We ran r2SCAN+rVV10 on monoclinic C17H16INO2 [P2_1, no. 4] and found that its formation energy from the elements is -0.11 eV atom⁻¹.
In experiments on Zr5Al3 (I4/mcm), the formation enthalpy is -384 kJ/mol (Knudsen effusion). We ran r²SCAN on tetragonal Zr5Al3 [I4/mcm, no. 140] and found that its formation energy from the elements is -0.43 eV atom⁻¹.